Calculated properties

## Al5Co [I4/mcm]
r2SCAN results
energy of the cheapest swap of two unlike atoms: 2.25 eV

## Ir2MnHf [P4/mmm]
r2SCAN results
volume: 15.6 Å³ per atom

## MgSc2Ge2 [P4/mbm]
r2SCAN results
formation energy: -0.77 eV per atom

## (100) InSr2Ge3 surface [Pnma]
r2SCAN results
remark: perhaps lowered by a distortion
surface energy: 0.71 J/m²

## AlBeLa3S7 [P6_3]
r2SCAN results
volume: 23.2 Å³ per atom

## TaHfN2 [Pbcm]
r2SCAN results
formation energy: -1.55 eV per atom

## Zn2MgTe3 [Cc], Mg-site Sb
the study of a defect in HSE06 (with r2SCAN+rVV10's lattice and size correction) results
defect's donor level by HSE06, below the conduction-band bottom: 1.03 eV
defect's acceptor level by HSE06, above the valence-band top: 1.80 eV
defect's deepest level by HSE06, from the nearer band edge: 1.03 eV

## 8H-SiC [P63mc], B on C's site
the study of a defect (r2SCAN, along one configuration coordinate) results
defect's Huang-Rhys factor: 3.5
room-temperature width of the acceptor's emission band: 0.42 eV

## LiCaN [Pnma]
evGW0 from r2SCAN results
least direct gap by evGW0: 2.76 eV

## stannite ZnCu2SiTe4, temperature: 300, doping: 20
r2SCAN results
complexity factor with 10²⁰ electrons per cm³ at 300 K: 2.1
ratio of the best axis's peak power factor with electrons at 300 K to the worst axis's at that doping: 1.4
complexity factor with 10²⁰ holes per cm³ at 300 K: 1.8
ratio of the best axis's peak power factor with holes at 300 K to the worst axis's at that doping: 1.1

## (110) TiK2O3 surface [Cmcm]
r2SCAN+rVV10 results
surface energy: 0.60 J/m²

## ordered Cu2Cd0.875Zn0.125SiS4 [Cm], gap: HSE06, wavelength: 589, thickness: 500
r2SCAN results
computed Kane energy of the transition across the least direct gap: 0.68 eV

## Ga4Ti2Zr [I4/mmm]
r2SCAN results
magnetic moment: 0.00 μB per atom

## (001) InHg2AgTe4 surface [I-42m]
r2SCAN results
surface energy: 0.13 J/m²

## Ir2GaO6 [P321]
r2SCAN results
formation energy: -1.14 eV per atom

## Li7W5O16 [P-1]
r2SCAN+U results
bulk modulus: 81 GPa

## AlInZnO4 [R3m]
HSE06 results
computed band gap: 3.65 eV

## Ti8CN7 [Fm-3m]
r2SCAN results
shear modulus: 202 GPa
Young's modulus: 494 GPa

## (210) Ga2InHf2 surface [P4/mbm]
r2SCAN results
surface energy: 1.38 J/m²

## P2Te4O13 [P21/c]
DD-r2SCANH with spin-orbit coupling results
computed band gap: 5.41 eV

## Al3RhY10 [P6_3/mmc]
r2SCAN results
magnetic moment: 0.00 μB per atom

## CuLi2O2 [Immm]
r2SCAN+U results
volume: 9.7 Å³ per atom
observed: volume = 9.62 Å³/atom (diffraction)

## BiV47N24 [Cm]
r2SCAN results
magnetic moment: 0.00 μB per atom

## HfZnN2 [P3m1]
r2SCANh results
computed least direct gap: 3.67 eV
computed band gap with spin-orbit coupling: 3.28 eV
density: 9.39 g/cm³
energy above competing phases: -73 meV/atom

## ordered Mg0.875Cd0.0625Zn0.0625O [P4/mmm]
HSE06 results
computed band gap with spin-orbit coupling: 4.55 eV

## GaSe2 [P-1]
r2SCAN+D4 results
volume: 25.9 Å³ per atom

## CaBi4O9 [Cmc21]
HSE06 results
computed band gap: 1.06 eV

## NaKTe [Pnma]
HSE06 results
computed band gap: 2.89 eV

## NiAs-type BaO
r2SCAN for the defects, against the other code's G0W0 band edges results
p-type doping limit above G0W0's valence-band top: 0.40 eV
n-type doping limit below G0W0's conduction-band bottom: -0.33 eV

## In2CdSeS3 [Imm2]
r2SCAN results
magnetic moment: 0.00 μB per atom

## Sc2Co5GaB2 [P4/mbm], (111) surface
r2SCAN results
work function: 3.85 eV

## VAgP2Se6 [P1]
r2SCAN+rVV10 results
volume: 23.5 Å³ per atom
observed: VAgP2Se6 (C2): volume = 23.35 Å³/atom (diffraction)